Rh3Bi2Se2 [C2/m] was studied in PBEsol, where its theoretical density equals 10.34 g cm⁻³ and its total DOS at the Fermi energy equals 0.51 per eV per atom.
Within HSE06, GeB2O5 [Pna21] is found to have a calculated Eg^dir of 7.18 eV.
Hf2TiCS2 [R-3m] was studied in r²SCAN, where its ΔEf equals -1.46 eV/atom.
LiScB2C2 [P-3m1] was studied in r²SCAN, where its ΔEf equals -0.51 eV/atom.
As measured, CdGa2Te4 (I-4) has a volume of 31.32 Å³/atom (diffraction). defect chalcopyrite CdGa2Te4 [I-4] was studied in r²SCAN, where its cell volume per atom equals 32.8 Å^3/atom.
rock-salt LuTe [Fm-3m] was studied in r²SCAN, where its ΔEf equals -1.24 eV/atom.
TlCdAsTe3 [R3m] was studied in r²SCAN, where its theoretical density equals 6.56 g cm⁻³, its energy relative to the most stable decomposition products equals 57 meV per atom and its cohesion energy equals 2.37 eV/atom.
As measured, PbF2 (phase not stated) has a band gap of 5.8 eV (300 K). orthorhombic lead fluoride was studied in G0W0 with spin-orbit coupling, where its calculated VBM–CBM gap equals 6.32 eV.
GaNbO4 [P2/c] was studied in HSE06, where its calculated Eg^dir equals 4.82 eV.
Within r²SCAN, LiInI [P-1] is found to have a cell volume per atom of 29.9 Å^3/atom.
Within HSE06, Mg2P2Se6 [R-3] is found to have a calculated Eg^dir of 3.03 eV.
HgTe2O5 [P21/c] was studied in r2SCAN, of the electrons alone, at long wavelengths, where its birefringence Δn equals 0.322 and its index of refraction (n) equals 2.117.
Within r²SCAN, LaMgPd [P-62m] is found to have a calculated VBM–CBM gap of 0.00 eV.
In experiments on HgTe (F-43m), the formation enthalpy is -33.9 kJ/mol (298 K). Within r2SCAN+rVV10, B2 mercury telluride is found to have a ΔEf of 0.25 eV/atom.
CaBe3Zn [I4mm] was studied in r²SCAN, where its magnetization M equals 0.00 μB per atom.
Within r²SCAN, Pd2PtH2 [Immm] is found to have a theoretical density of 12.86 g cm⁻³, an energy relative to the most stable decomposition products of 82 meV per atom, a cohesion energy of 3.72 eV/atom and a total DOS at the Fermi energy of 0.34 per eV per atom.
Within an independent-particle absorption spectrum (r2SCAN, shifted to HSE06's gap), HgZn3Ge2S8 [C2] is found to have a refractive-index anisotropy at 589 nm of 0.030, an index of refraction n for 589 nm light of 2.50 and a calculated optical absorption edge minus bandgap of 0.04 eV.
Zn(OH)Br [Pna21] was studied in r²SCAN, where its ε_inf equals 3.10.
KNbTe2 [P63/mmc] was studied in PBEsol, where its magnetization M equals 0.00 μB per atom.
Ba8HfSn7O24 [Pm-3m] (start: r²SCAN) was studied in GW (G₀W₀@r2SCAN), where its calculated VBM–CBM gap equals 3.70 eV.
Na4SrAs2 [R-3m] (start: r²SCAN) was studied in GW (G₀W₀@r2SCAN), where its calculated VBM–CBM gap equals 1.57 eV.
LiCuSb2S4 [P21/m] was studied in DD-r2SCANH with spin-orbit coupling, where its DD-r²SCANH Eg(min. direct) − Eg(fundamental) equals 0.04 eV.
Within r2SCAN+rVV10, PbGeTe2 [R3m] is found to have a theoretical density of 7.29 g cm⁻³, an energy relative to the most stable decomposition products of 47 meV per atom and a cohesion energy of 3.27 eV/atom.
NbMoO5(ClO2) [P1] was studied in r2SCAN+rVV10, where its theoretical density equals 3.86 g cm⁻³ and its cohesion energy equals 5.15 eV/atom.
Within r²SCAN, KSb3Te2 [P-3m1] is found to have a cell volume per atom of 33.7 Å^3/atom.
Within r2SCAN+D4, AcBiTe [P4/nmm] is found to have a theoretical density of 8.90 g cm⁻³, an energy relative to the most stable decomposition products of -90 meV per atom and a total DOS at the Fermi energy of 0.09 per eV per atom.
When PbClF (P4/nmm) is measured, the refractive index is 2.15 (single crystal, at 420 nm). matlockite (PbClF) [P4/nmm] was studied in r2SCAN, of the electrons alone, at long wavelengths, where its index of refraction (n) equals 2.071 and its birefringence Δn equals 0.128.
Within r2SCAN+rVV10, SnSeS [P-3m1] is found to have a ΔEf of -0.47 eV/atom.
La3AlS6 [Pnn2] was studied in r²SCAN, where its ε_inf equals 6.65, its minimum optical phonon frequency at q = 0 equals 45 cm^-1, its max. Gamma-point phonon frequency (incl. LO/TO splitting) equals 473 cm^-1 and its average frequency ω_avg of the polar lattice vibrations equals 138 cm^-1.
Sc2PbC MAX phase was studied in anisotropic Eliashberg theory in r2SCAN, where its anisotropic Eliashberg Tc (r2SCAN) equals 0.8 K.
Within r²SCAN, ScPd2Si2 [I4/mmm] is found to have a magnetization M of 0.00 μB per atom.
NaScF4 (sodium scandium tetrafluoride) [P4/nbm] was studied in r²SCAN, where its ε_inf equals 2.28, its minimum optical phonon frequency at q = 0 equals 40 cm^-1, its max. Gamma-point phonon frequency (incl. LO/TO splitting) equals 603 cm^-1 and its average frequency ω_avg of the polar lattice vibrations equals 42 cm^-1.